Ruddlesden-Popper strontium orthotitanate (space group #139), under +1.5% shear between [100] and [001]
functional: PBEsol
lowest optical phonon frequency at Γ (imaginary shown as negative): 112.7 1/cm
ε_∞ (isotropic average): 5.027
orientationally averaged refractive index in the long-wavelength limit: 2.242
experiment: unstrained Sr2TiO4 (I4/mmm): electronic permittivity = 4.5 (powder, infrared reflectivity fit)

MoCuAl (space group #129)
functional: PBEsol
average volume per atom: 13.8 A^3/atom

Co4HfNbSi4 (space group #65), +2.4% strain along the [100] axis, no transverse cell relaxation
functional: optB86b-vdW
density of electronic states g(E) within roughly 0.2 eV on either side of the Fermi level: 0.537 states/eV per atom

MoCo2B4 (space group #71)
functional: HSE06
average volume per atom: 8.0 A^3/atom
experiment: volume = 8.34 Å³/atom (diffraction)

TiCrRu5Ir (space group #38), pressurized to 12 GPa
functional: PBEsol
density of electronic states g(E) within roughly 0.2 eV on either side of the Fermi level: 0.981 states/eV per atom

Ca2Ni4B4ON (space group Cmmm)
functional: r2SCAN
remark: without LO-TO splitting
ω_max(Γ): 1237 1/cm

P8SeS3 (space group #8)
functional: vdW-DF3-opt2
average volume per atom: 19.9 A^3/atom

AuBiS2 (space group #166)
functional: r2SCAN+D4
calculated VBM–CBM gap: 1.00 eV

Pt5PdGe2Si (space group #38)
functional: OFR2
average volume per atom: 14.9 A^3/atom

Ti6Nb2CN (space group #225)
functional: r2SCAN
average volume per atom: 14.7 A^3/atom

Pb2SnGeAs4 (space group I-4)
functional: PET-MAD-S 1.6 (machine-learned potential)
E_form: 0.07 eV atom⁻¹

Pd2Ni4AgAuSn4 (space group #71)
functional: MACE-MPA-0 (machine-learned potential)
average volume per atom: 18.3 A^3/atom

BaAu (space group #166)
functional: HSE06
bulk elastic modulus: 19 GPa

TaW2MoSi8 (space group #47)
functional: PET-OMat-S (machine-learned potential)
average volume per atom: 13.9 A^3/atom

Fr2Au6Se3S (space group #8)
functional: HSE06
calculated smallest valence-to-conduction band gap at the same k-point: 2.508 eV

CaPbSe2 (space group #166)
functional: r2SCAN
conduction-band effective mass: 0.24 mₑ

In2HfN3 (space group #164)
functional: PBEsol
density of electronic states g(E) within roughly 0.2 eV on either side of the Fermi level: 0.304 states/eV per atom
G_VRH: 80.06 GPa
C44: 54.51 GPa
shear sound speed (polycrystalline): 2.836 km/s
Debye temperature from elastic constants: 401.8 K

RhCu5 (space group #123)
functional: PBEsol
theoretical density: 9.889 g cm⁻³
avg. NN distance r_NN: 2.517 Å
length of lattice vector a: 2.584 Å
c-axis lattice parameter: 10.58 Å
mean bond length between the Rh site and its 12 nearest neighbours: 2.601 Å

Ru2Ge3 (space group #116), +3% (001) biaxial strain
functional: r2SCAN
remark: without LO-TO splitting
ω_max(Γ): 306 1/cm

Be2SnGeAs4 (space group #82)
functional: PBEsol
bulk elastic modulus: 71 GPa

SrAl2Ge2O8 (space group #147)
functional: PBEsol
G_VRH: 34.92 GPa
Hill Young's modulus E_H: 92.56 GPa
C11: 153.5 GPa
C12: 77.00 GPa
C13: 53.81 GPa

YHfNbO6 (space group #163)
functional: PBEsol
remark: doubtful: two programs disagree under PBEsol
orientationally averaged effective hole mass (harmonic average): 2.031 mₑ

Mg2Zn4Se3Te3 (space group #156)
functional: PBE0
calculated VBM–CBM gap: 2.24 eV

Mg3ZnO4 (space group #187)
functional: rigid-ion Morse (force field)
average volume per atom: 11.2 A^3/atom